Simulation summary

HfZr2TiSe8 (space group P-4m2) was studied in DFT (PBE), where its V/N equals 23.5 Å³ per atom.
EuTl2 (space group P6_3/mmc) was studied in MACE-MPA-0 (machine-learned potential), where its V/N equals 31.3 Å³ per atom. As measured, EuTl2 (P63/mmc) has a volume of 29.14 Å³/atom (diffraction).
RuAl2 (space group I4/mmm) (+1% biaxial strain in the (001) plane) was studied in optB88-vdW, where its V/N equals 14.5 Å³ per atom.
Within DFT (PBE), La3AlO6 (space group Amm2) is found to have a V/N of 14.9 Å³ per atom.
Within DFT (PBEsol), SiGe (space group Cm) is found to have a V/N of 21.3 Å³ per atom.
Sn2CdZnO4 (space group P4/mmm) was studied in DFT (LDA), where its V/N equals 13.4 Å³ per atom.
Cu2AlGaO4 (space group P-3m1) was studied in DFT (LDA), where its V/N equals 10.2 Å³ per atom.
Within AM05, Cu2Zn3O5 (space group Imm2) (remark: doubtful) is found to have a V/N of 11.6 Å³ per atom.
Within DFT (PBEsol), VMo4Si10 (space group I4/mmm) is found to have a V/N of 13.1 Å³ per atom.
Within PET-OMAD-S (machine-learned potential), Ag3Zn3Sn2 (space group Pmm2) (remark: doubtful: it relaxed to a cell whose proportions differ from the given one's by over 8%) is found to have a V/N of 18.0 Å³ per atom.
Within DFT (LDA), CuGaCl2Br2 (space group Cm) is found to have a V/N of 21.7 Å³ per atom.
V3Mn3Sn2 (space group Amm2) (-1.6% biaxial strain in the (001) plane) was studied in DFT (PBEsol), where its V/N equals 13.9 Å³ per atom.
Within DFT (PBEsol), InAlN2 (space group P3m1) (+4.5% biaxial strain in the (0001) plane) is found to have a V/N of 13.6 Å³ per atom.
Within PBE+U, Tl2CrI6O18 (space group R-3) is found to have a V/N of 16.8 Å³ per atom.
Within DFT (PBEsol), 4H-BaMnO3 (space group P63/mmc) (-1.5% biaxial strain in the (11-20) plane) (remark: not the ground state) is found to have a V/N of 12.3 Å³ per atom. When unstrained BaMnO3 (R-3m) is measured, the volume is 12.93 Å³/atom (diffraction).
Within PBEsol+U, cubic ZnSe is found to have a V/N of 21.6 Å³ per atom. When ZnSe (F-43m) is measured, the volume is 22.76 Å³/atom (diffraction).
TaNbN2 (space group P2/m) was studied in DFT (r2SCAN), where its V/N equals 10.8 Å³ per atom.
Sn2PbSi5 (space group Pm) (+1.2% (001) biaxial strain) was studied in GFN1-xTB (tight binding), where its V/N equals 26.9 Å³ per atom.
Ba2TiSnO6 (space group P4/mmm) (+1% (001) biaxial strain) was studied in BLYP, where its V/N equals 14.7 Å³ per atom.
BaNb3O6 (space group R3m) was studied in DFT (PBE), where its V/N equals 12.8 Å³ per atom. Experimentally, it has a volume of 13.19 Å³/atom (diffraction).
rhombohedral graphite (C) (space group R-3m) (initialized in form 1 of R-3m) was studied in r²SCAN+rVV10, where its V/N equals 8.7 Å³ per atom. In experiments on it, the volume is 8.74 Å³/atom (diffraction).
Within MACE-MPA-0 (machine-learned potential), NbTi2MoN4 (space group P4/mmm) is found to have a V/N of 10.1 Å³ per atom.
Mg4PbP2Bi2 (space group P4/mmm) was studied in MACE-MPA-0 (machine-learned potential), where its V/N equals 28.7 Å³ per atom.
Within DFT (PBE), Co4GeSi3 (space group R3) is found to have a V/N of 11.3 Å³ per atom.
ZrTi3V2N6 (space group Pmm2) (+1.6% (001) biaxial strain) was studied in GFN1-xTB (tight binding), where its V/N equals 8.9 Å³ per atom.
Within DFT (PBEsol), sinoite (Si2N2O) (+1.2% (001) biaxial strain) is found to have a V/N of 12.2 Å³ per atom. In experiments on unstrained Si2N2O (Cmc21), the volume is 11.82 Å³/atom (diffraction).
TaSn2Se6 (space group P-3m1) (+2% (0001) biaxial strain) was studied in PBE+D3(BJ), where its V/N equals 24.7 Å³ per atom.
Within PET-OMAD-S (machine-learned potential), Sn3Si5 (space group R3m) is found to have a V/N of 25.0 Å³ per atom.
Within DFT (PBE), TiGeSi (space group Fdd2) (-0.8% biaxial strain in the (001) plane) is found to have a V/N of 15.0 Å³ per atom.
BaCO3 (space group Pnma) was studied in PET-OMAD-S (machine-learned potential), where its V/N equals 16.5 Å³ per atom. As measured, it has a volume of 15.19 Å³/atom (diffraction).
Cd2Zn6SeS5Te2 (space group Cmm2) was studied in PET-OMAD-S (machine-learned potential), where its V/N equals 23.0 Å³ per atom.
CdZnTe2 (space group I-42d) was studied in DFT (PBE) (remark: doubtful: the cell may not be fully relaxed), where its V/N equals 32.8 Å³ per atom.